monoclinic Cu8SnGe7O8N8 in Cm, No. 8, pH: 7 by a Pourbaix diagram (r²SCAN, with tabulated energies of ions and oxides) → Gibbs free energy relative to the stable Pourbaix phases at 1.23 V and pH 7 1.34 eV per atom, dissolved plus gaseous atom fraction on an O- and H-free basis (pH = 7, E = 1.23 V) 62 %, volume of oxygen-bearing solid decomposition products relative to the original volume at 1.23 V and pH 7 0.5
Mg2SeS in R-3m, pH: 7 by a Pourbaix diagram (r²SCAN, with tabulated energies of ions and oxides) → Gibbs free energy relative to the stable Pourbaix phases at 1.23 V and pH 7 4.18 eV per atom, dissolved plus gaseous atom fraction on an O- and H-free basis (pH = 7, E = 1.23 V) 100 %, volume of oxygen-bearing solid decomposition products relative to the original volume at 1.23 V and pH 7 0.0
tetragonal HfZr4C5 in I4/mmm, No. 139, pH: 7 by a Pourbaix diagram (r²SCAN, with tabulated energies of ions and oxides) → Gibbs free energy relative to the stable Pourbaix phases at 1.23 V and pH 7 6.64 eV per atom, dissolved plus gaseous atom fraction on an O- and H-free basis (pH = 7, E = 1.23 V) 50 %, volume of oxygen-bearing solid decomposition products relative to the original volume at 1.23 V and pH 7 1.4
trigonal cesium hexafluorohafnate in P-3m1, No. 164, pH: 7 by a Pourbaix diagram (r²SCAN, with tabulated energies of ions and oxides) → Gibbs free energy relative to the stable Pourbaix phases at 1.23 V and pH 7 0.27 eV per atom, dissolved plus gaseous atom fraction on an O- and H-free basis (pH = 7, E = 1.23 V) 89 %, volume of oxygen-bearing solid decomposition products relative to the original volume at 1.23 V and pH 7 0.2
orthorhombic KLuZnSe3 in Cmcm, No. 63, pH: 7 by a Pourbaix diagram (r²SCAN, with tabulated energies of ions and oxides) → Gibbs free energy relative to the stable Pourbaix phases at 1.23 V and pH 7 2.97 eV per atom, dissolved plus gaseous atom fraction on an O- and H-free basis (pH = 7, E = 1.23 V) 100 %, volume of oxygen-bearing solid decomposition products relative to the original volume at 1.23 V and pH 7 0.0
trigonal Be35RhO36 in P3m1, No. 156, pH: 7 by a Pourbaix diagram (r²SCAN, with tabulated energies of ions and oxides) → Gibbs free energy relative to the stable Pourbaix phases at 1.23 V and pH 7 0.08 eV per atom, dissolved plus gaseous atom fraction on an O- and H-free basis (pH = 7, E = 1.23 V) 0.00 %, volume of oxygen-bearing solid decomposition products relative to the original volume at 1.23 V and pH 7 1.0
tetragonal In2SbSe in P4/mmm, No. 123, pH: 7 by a Pourbaix diagram (r²SCAN+rVV10, with tabulated energies of ions and oxides) → Gibbs free energy relative to the stable Pourbaix phases at 1.23 V and pH 7 3.94 eV per atom, dissolved plus gaseous atom fraction on an O- and H-free basis (pH = 7, E = 1.23 V) 25 %, volume of oxygen-bearing solid decomposition products relative to the original volume at 1.23 V and pH 7 1.3
Sc3MnC3 in Cmcm, pH: 7 by a Pourbaix diagram (r²SCAN, with tabulated energies of ions and oxides) → Gibbs free energy relative to the stable Pourbaix phases at 1.23 V and pH 7 6.12 eV per atom, dissolved plus gaseous atom fraction on an O- and H-free basis (pH = 7, E = 1.23 V) 43 %, volume of oxygen-bearing solid decomposition products relative to the original volume at 1.23 V and pH 7 1.2
hexagonal lanthanum oxysulfide in P-3m1, No. 164, pH: 7 by a Pourbaix diagram (r²SCAN, with tabulated energies of ions and oxides) → Gibbs free energy relative to the stable Pourbaix phases at 1.23 V and pH 7 1.91 eV per atom, dissolved plus gaseous atom fraction on an O- and H-free basis (pH = 7, E = 1.23 V) 100 %, volume of oxygen-bearing solid decomposition products relative to the original volume at 1.23 V and pH 7 0.0
orthorhombic TiPt2 in Immm, No. 71, pH: 7 by a Pourbaix diagram (r²SCAN, with tabulated energies of ions and oxides) → Gibbs free energy relative to the stable Pourbaix phases at 1.23 V and pH 7 2.74 eV per atom, dissolved plus gaseous atom fraction on an O- and H-free basis (pH = 7, E = 1.23 V) 0.00 %, volume of oxygen-bearing solid decomposition products relative to the original volume at 1.23 V and pH 7 2.1
orthorhombic RuIr5 in Cmmm, No. 65, pH: 7 by a Pourbaix diagram (r²SCAN, with tabulated energies of ions and oxides) → Gibbs free energy relative to the stable Pourbaix phases at 1.23 V and pH 7 2.08 eV per atom, dissolved plus gaseous atom fraction on an O- and H-free basis (pH = 7, E = 1.23 V) 0.00 %, volume of oxygen-bearing solid decomposition products relative to the original volume at 1.23 V and pH 7 2.3
BaZn2O3 in Immm, pH: 7 by a Pourbaix diagram (r²SCAN, with tabulated energies of ions and oxides) → Gibbs free energy relative to the stable Pourbaix phases at 1.23 V and pH 7 0.44 eV per atom, dissolved plus gaseous atom fraction on an O- and H-free basis (pH = 7, E = 1.23 V) 100 %, volume of oxygen-bearing solid decomposition products relative to the original volume at 1.23 V and pH 7 0.0
cubic KMgBO3 in P213, No. 198, pH: 7 by a Pourbaix diagram (r²SCAN, with tabulated energies of ions and oxides) → Gibbs free energy relative to the stable Pourbaix phases at 1.23 V and pH 7 0.33 eV per atom, dissolved plus gaseous atom fraction on an O- and H-free basis (pH = 7, E = 1.23 V) 100 %, volume of oxygen-bearing solid decomposition products relative to the original volume at 1.23 V and pH 7 0.0